Within r2SCAN meta-GGA, Pd4AuLu (F-43m) is found to have a Hill-averaged Poisson ratio of 0.333, a longitudinal sound speed in the polycrystalline material of 4.231 km/s, a polycrystalline transverse sound velocity of 2.115 km/s and a Debye temperature from elastic constants of 274.6 K. NiV3N (Pm-3m) (lattice fixed to that of V3PtN) was studied in r2SCAN meta-GGA (remark: doubtful), where its Hill-averaged Poisson ratio equals 0.249, its longitudinal sound speed in the polycrystalline material equals 7.483 km/s, its polycrystalline transverse sound velocity equals 4.328 km/s and its Debye temperature from elastic constants equals 625.5 K. NiMoNb2 (Fm-3m) (lattice fixed to that of Nb2MoRu) was studied in r2SCAN meta-GGA (remark: doubtful), where its Hill-averaged Poisson ratio equals 0.342, its longitudinal sound speed in the polycrystalline material equals 5.305 km/s, its polycrystalline transverse sound velocity equals 2.599 km/s and its Debye temperature from elastic constants equals 343.6 K. cubic sodium tantalum oxide was studied in DFT-LDA, where its Hill-averaged Poisson ratio equals 0.268, its longitudinal sound speed in the polycrystalline material equals 7.392 km/s, its polycrystalline transverse sound velocity equals 4.165 km/s and its Debye temperature from elastic constants equals 604.7 K. Pd4RuTa (F-43m) (lattice fixed to that of TaRuNi4) was studied in r2SCAN meta-GGA, where its Hill-averaged Poisson ratio equals 0.349, its longitudinal sound speed in the polycrystalline material equals 7.743 km/s, its polycrystalline transverse sound velocity equals 3.728 km/s and its Debye temperature from elastic constants equals 545.6 K. Within GGA-PBEsol, cubic CuLaO3 is found to have a Hill-averaged Poisson ratio of 0.295, a longitudinal sound speed in the polycrystalline material of 6.506 km/s, a polycrystalline transverse sound velocity of 3.509 km/s and a Debye temperature from elastic constants of 521.9 K. Al4LaY (F-43m) was studied in GGA-PBEsol, where its Hill-averaged Poisson ratio equals 0.223, its longitudinal sound speed in the polycrystalline material equals 5.724 km/s, its polycrystalline transverse sound velocity equals 3.420 km/s and its Debye temperature from elastic constants equals 409.2 K. C15 Ir2Sc (Fd-3m) (lattice fixed to that of UIr2) was studied in r2SCAN meta-GGA, where its Hill-averaged Poisson ratio equals 0.293, its longitudinal sound speed in the polycrystalline material equals 4.598 km/s, its polycrystalline transverse sound velocity equals 2.486 km/s and its Debye temperature from elastic constants equals 316.3 K. TiB12 (Fm-3m) (lattice fixed to that of HfB12) was studied in GGA-PBEsol, where its Hill-averaged Poisson ratio equals 0.182, its longitudinal sound speed in the polycrystalline material equals 12.41 km/s, its polycrystalline transverse sound velocity equals 7.740 km/s and its Debye temperature from elastic constants equals 1289 K. WNb6Si (Pm-3) was studied in HSE06 hybrid DFT, where its Hill-averaged Poisson ratio equals 0.318, its longitudinal sound speed in the polycrystalline material equals 5.770 km/s, its polycrystalline transverse sound velocity equals 2.983 km/s and its Debye temperature from elastic constants equals 386.8 K. antifluorite Mg2Ge (Fm-3m) was studied in r2SCAN meta-GGA, where its Hill-averaged Poisson ratio equals 0.158, its longitudinal sound speed in the polycrystalline material equals 6.273 km/s, its polycrystalline transverse sound velocity equals 3.998 km/s and its Debye temperature from elastic constants equals 471.3 K. Experimentally, Mg2Ge (Fm-3m) has a Debye temperature of 492 K (from elastic constants measured by sound velocities at 80-300 K). germanium diphosphide (GeP2) (Pa-3) was studied in GGA-PBEsol, where its Hill-averaged Poisson ratio equals 0.255, its longitudinal sound speed in the polycrystalline material equals 6.059 km/s, its polycrystalline transverse sound velocity equals 3.475 km/s and its Debye temperature from elastic constants equals 443.4 K. Within GGA-PBEsol, Rh2Nb (Fd-3m) is found to have a Hill-averaged Poisson ratio of 0.310, a longitudinal sound speed in the polycrystalline material of 6.162 km/s, a polycrystalline transverse sound velocity of 3.232 km/s and a Debye temperature from elastic constants of 434.6 K. Within GGA-PBEsol, antifluorite Li2S (Fm-3m) is found to have a Hill-averaged Poisson ratio of 0.187, a longitudinal sound speed in the polycrystalline material of 7.197 km/s, a polycrystalline transverse sound velocity of 4.467 km/s and a Debye temperature from elastic constants of 593.6 K. RhRb3H6 (Fm-3m) was studied in GGA-PBEsol, where its Hill-averaged Poisson ratio equals 0.249, its longitudinal sound speed in the polycrystalline material equals 3.452 km/s, its polycrystalline transverse sound velocity equals 1.996 km/s and its Debye temperature from elastic constants equals 261.7 K. Within HSE06 hybrid DFT, NbAlCa2O6 (Fm-3m) is found to have a Hill-averaged Poisson ratio of 0.252, a longitudinal sound speed in the polycrystalline material of 8.875 km/s, a polycrystalline transverse sound velocity of 5.108 km/s and a Debye temperature from elastic constants of 754.4 K. ordered Ba0.5Ca0.5Cu2O3 (P21/m) (lattice fixed to that of CaPbCu4O6) was studied in GGA-PBEsol, where its Hill-averaged Poisson ratio equals 0.388, its longitudinal sound speed in the polycrystalline material equals 4.044 km/s, its polycrystalline transverse sound velocity equals 1.729 km/s and its Debye temperature from elastic constants equals 247.2 K. Pt7Ge (Fm-3m) was studied in GGA-PBEsol, where its Hill-averaged Poisson ratio equals 0.398, its longitudinal sound speed in the polycrystalline material equals 4.117 km/s, its polycrystalline transverse sound velocity equals 1.694 km/s and its Debye temperature from elastic constants equals 231.2 K. Within GGA-PBEsol, HfScSrBaO6 (F-43m) is found to have a Hill-averaged Poisson ratio of 0.269, a longitudinal sound speed in the polycrystalline material of 6.227 km/s, a polycrystalline transverse sound velocity of 3.503 km/s and a Debye temperature from elastic constants of 480.9 K. Within WC, RuPd3 (Pm-3m) is found to have a Hill-averaged Poisson ratio of 0.321, a longitudinal sound speed in the polycrystalline material of 5.498 km/s, a polycrystalline transverse sound velocity of 2.825 km/s and a Debye temperature from elastic constants of 388.1 K. double perovskite Ba2CdWO6 (Fm-3m) was studied in HSE06 hybrid DFT, where its Hill-averaged Poisson ratio equals 0.305, its longitudinal sound speed in the polycrystalline material equals 5.252 km/s, its polycrystalline transverse sound velocity equals 2.784 km/s and its Debye temperature from elastic constants equals 379.3 K. Within HSE12, CdCu4Zr (F-43m) is found to have a Hill-averaged Poisson ratio of 0.281, a longitudinal sound speed in the polycrystalline material of 4.919 km/s, a polycrystalline transverse sound velocity of 2.714 km/s and a Debye temperature from elastic constants of 368.3 K. Within optB88-vdW, antifluorite lithia is found to have a Hill-averaged Poisson ratio of 0.166, a longitudinal sound speed in the polycrystalline material of 9.377 km/s, a polycrystalline transverse sound velocity of 5.933 km/s and a Debye temperature from elastic constants of 963.0 K. Hg2MgF6 (P-31m) was studied in GGA-PBEsol (remark: doubtful), where its Hill-averaged Poisson ratio equals 0.404, its polycrystalline transverse sound velocity equals 1.526 km/s and its Debye temperature from elastic constants equals 213.6 K. Within GGA-PBEsol, Ga4Bi3N (Pm-3m) is found to have a Hill-averaged Poisson ratio of 0.370. Within GGA-PBEsol, GaCsCl3 (Pm-3m) (Pm-3m starting model) is found to have a Hill-averaged Poisson ratio of 0.298, a longitudinal sound speed in the polycrystalline material of 3.885 km/s, a polycrystalline transverse sound velocity of 2.083 km/s and a Debye temperature from elastic constants of 232.6 K. Within GGA-PBEsol, Al12Cr (Im-3) is found to have a Hill-averaged Poisson ratio of 0.239, a longitudinal sound speed in the polycrystalline material of 7.604 km/s, a polycrystalline transverse sound velocity of 4.454 km/s and a Debye temperature from elastic constants of 584.1 K. Within r2SCAN meta-GGA, Sn3CdS4 (Pm-3m) (on the lattice of Sn3ZnS4) is found to have a Hill-averaged Poisson ratio of 0.309, a longitudinal sound speed in the polycrystalline material of 4.622 km/s, a polycrystalline transverse sound velocity of 2.428 km/s and a Debye temperature from elastic constants of 286.8 K. SnCoMnTi (F-43m) was studied in HISS, where its Hill-averaged Poisson ratio equals 0.218, its longitudinal sound speed in the polycrystalline material equals 6.814 km/s, its polycrystalline transverse sound velocity equals 4.090 km/s and its Debye temperature from elastic constants equals 568.0 K. SnPd4Ag (F-43m) (lattice fixed to that of AgCu4Sn) was studied in GGA-PBEsol, where its Hill-averaged Poisson ratio equals 0.401, its longitudinal sound speed in the polycrystalline material equals 5.914 km/s, its polycrystalline transverse sound velocity equals 2.406 km/s and its Debye temperature from elastic constants equals 336.9 K. palladium dibromide (PdBr2) (Pa-3) was studied in GGA-PBEsol, where its Hill-averaged Poisson ratio equals 0.423, its longitudinal sound speed in the polycrystalline material equals 3.690 km/s, its polycrystalline transverse sound velocity equals 1.345 km/s and its Debye temperature from elastic constants equals 163.1 K. Within GGA-PBEsol, AlSe2 (P1) is found to have a Hill-averaged Poisson ratio of 0.228, a longitudinal sound speed in the polycrystalline material of 3.529 km/s, a polycrystalline transverse sound velocity of 2.094 km/s and a Debye temperature from elastic constants of 240.2 K.